First-principles data

cubic La4As3 [I-43d] by r2SCAN+rVV10 => density 6.70 g/cm^3, energy above the convex hull of competing phases 22 meV atom⁻¹, atomisation energy per atom 5.27 eV atom⁻¹, total density of states (TDOS) at EF 1.07 per eV per atom
rhombohedral MgNi(BO3)2 [R-3], temperature: 300 by r2SCAN+U => κL along c at 300 K (r2SCAN+U, phonon BTE) 15.20 W/(m·K)
tetragonal Na4(CN)2(CN2) [I-42d] by r2SCAN meta-GGA => ΔEf -0.35 eV atom⁻¹
rutile iron dioxide by r2SCAN meta-GGA => ΔEf -1.42 eV atom⁻¹
CoBe4Si [F-43m], spin-orbit: if heavy by anisotropic Eliashberg theory in r2SCAN => Tc (anisotropic Eliashberg, r2SCAN, any SOC correction included) 0.2 K
trigonal LuSi3O [P-3m1] by r2SCAN+rVV10 => ΔEf -1.40 eV atom⁻¹
triclinic Mg4TiN4 [P-1] by G0W0 from r2SCAN => onset of fast impact ionization (II) by conduction electrons in one-shot GW 6.9 eV, G0W0 onset energy for rapid impact ionization by hot holes 12.3 eV, G0W0 electron lifetime at 15 eV above the CBM 0.74 fs, computed Eg (G0W0, as used in the ionization rates) 3.02 eV
rock-salt scandium(III) nitride by r2SCAN's bands fitted to HSE06's (with spin-orbit coupling) => band gap used in the calculation (HSE06 with spin-orbit coupling) 0.89 eV
BiVO4 [R3m] by r2SCAN meta-GGA => electronic dielectric permittivity εel (r2SCAN meta-GGA) 4.66
ScBO3 [Cmcm], temperature: 300 by r2SCAN meta-GGA => highest principal lattice thermal conductivity (LTC) at 300 K from an r2SCAN phonon BTE calculation 23.71 W/(m·K), Tr(κL)/3 of the isotopically pure material at 300 K (BTE, r2SCAN functional) 18.37 W/(m·K), fractional four-phonon contribution to the inverse lifetime of heat-carrying phonons at 300 K from Boltzmann transport theory at the r2SCAN level 6.1 %, phonon mean-free-path at a normalised accumulated thermal conductivity of 0.5 at 300 K (Peierls–Boltzmann equation, r²SCAN) 33.8 nm, a-axis lattice thermal conductivity at 300 K (r2SCAN, phonon BTE) 23.71 W/(m·K), κ_lat,b (300 K, BTE, r2SCAN) 13.44 W/(m·K); vs experimental value: ScBO3 (R-3c): thermal conductivity 23 W/(m K) (along c, 300 K, absolute steady-state longitudinal heat flow)
orthorhombic La2Al2TeSe5 [Amm2] by r2SCAN+D4 => net magnetization 0.00 Bohr magnetons per atom
trigonal Ni3Zn2Ga [P-3m1] by r2SCAN meta-GGA => signed spin polarisation of the current (majority +, minority −) 0.00 %, minimum plasma frequency over all directions 6.37 eV, highest Drude plasma frequency along any direction 6.55 eV, product of bulk resistivity and electron mean free path 7.2 10⁻¹⁶ Ω m², ρλ along the best axis 7.0 10⁻¹⁶ Ω m², ρ × λ (worst-case axis) 7.6 10⁻¹⁶ Ω m²
triclinic Ag6Ge6Sb5AsSe18 [P1] by r2SCAN meta-GGA => ΔEf -0.21 eV atom⁻¹
chalcopyrite zinc silicon diphosphide [I-42d], (110) surface by r2SCAN meta-GGA => surface energy σ 0.97 J m-2
cubic La3Ag3Bi4 [I-43d], temperature: 900, bands: hse06, carriers: holes, doping: 19 by strained cells' stresses (r2SCAN) => longitudinal elastic constant cl (input to AMSET) 106 GPa
trigonal CaSi2B2O8 [P-3], temperature: 300, mass of: Si, mass: 72.6 by Boltzmann equation in PET-MAD, on a structure that the potential relaxed and DFT didn't, with Si's mass set to 72.6 => average lattice thermal conductivity at 300 K from the Boltzmann transport equation (machine-learned potential, mass of one element changed) 13.00 W/(m·K), lattice thermal conductivity along the most conductive direction at 300 K from the Boltzmann transport equation (machine-learned potential, atomic mass of one element changed) 15.68 W/(m·K), Boltzmann-transport lattice thermal conductivity κl along the poorest-conducting direction at 300 K from a machine-learned force field after mass substitution on one element 7.63 W/(m·K), κ_lat anisotropy (max/min) at 300 K from the phonon BTE using an ML potential, with mass substitution on one element 2.06, isotopically pure κ_lat at 300 K (orientational average, phonon BTE, machine-learned force field, mass substitution on one element) 13.18 W/(m·K), mean frequency-normalised phonon broadening at 300 K from Boltzmann transport using an ML force field with one element's atomic mass artificially changed 0.96 %
orthorhombic GaGe2 [Pmma] by r2SCAN meta-GGA => computed band gap 0.00 eV
orthorhombic Ti2VC3 [Immm] by r2SCAN meta-GGA => net magnetization 0.00 Bohr magnetons per atom
orthorhombic YWB4 [Pbam] by HSE06 hybrid DFT => ΔEf -0.64 eV atom⁻¹
tetragonal SrMg2InGaN4 [P42/m] by r2SCAN meta-GGA => bulk modulus B 119 GPa
YReCo [Imma], (101) surface by r2SCAN meta-GGA => surface energy σ 1.76 J m-2
SrCuPF [P4/mmm] by r2SCAN+rVV10 => shear elastic modulus 44 GPa, tensile modulus 111 GPa
hexagonal ScBeSi [P63/mmc], (10-13) surface by r2SCAN+rVV10 => surface energy σ 2.01 J m-2
orthorhombic GdAsO [Amm2] by r2SCAN meta-GGA (remark: the magnetic order is undecided) => highest magnetic moment on any atom 6.85 μB, μ_0M_s 0.00 T, unsigned degree of spin polarisation at EF 0.00 %, FM stabilisation energy against the most favourable competing order -4.2 meV per magnetic atom
Cr2RuO6 [P42/mnm] by r2SCAN+U => density 5.58 g/cm^3, energy above the convex hull of competing phases -11 meV atom⁻¹, total density of states (TDOS) at EF 0.16 per eV per atom
trigonal Mg2ZrN2 [P-3m1] by phonons alone in r2SCAN, at 300 K => electronic mean free path ℓ at T = 300 K from r²SCAN, with any spin–orbit coupling correction included 14.9 nm, electron-phonon resistivity ρe-ph at T = 300 K 16.67 uOhm cm
cubic LiCuBe4 [F-43m] by r2SCAN meta-GGA => energy above the convex hull of competing phases 9 meV atom⁻¹, total density of states (TDOS) at EF 0.16 per eV per atom
monoclinic Rb3HgO(PO4) [Cm] by r2SCAN meta-GGA => volume per atom 24.2 Å^3/atom
TlCuCd2Sb2Se4S2 [I-4] by HSE06 hybrid DFT => computed direct gap Eg^dir 1.98 eV
Hg3TeO6 [R-3], temperature: 300 by Boltzmann equation in PET-OMat, on a structure that the potential relaxed and DFT didn't => average phonon thermal conductivity at 300 K from Boltzmann transport with an ML potential 2.78 W/(m·K), largest eigenvalue of the κl tensor at 300 K (MLIP + BTE) 3.09 W/(m·K), smallest principal value of the MLIP-based BTE lattice thermal conductivity tensor at 300 K 2.14 W/(m·K), ratio of largest to smallest principal lattice thermal conductivity at 300 K from the phonon Boltzmann equation with a machine-learnt potential 1.45, isotopically pure mean κL at 300 K (MLIP, BTE) 2.79 W/(m·K), MLIP-BTE average phonon linewidth normalized by frequency at 300 K 2.09 %
K11In(PO4)4 [P1] by r2SCAN+rVV10 => volume per atom 16.3 Å^3/atom
trigonal Tl2AgAl3Si3O12 [P3] by DD-RSH-CAM with spin-orbit coupling => computed band gap 5.80 eV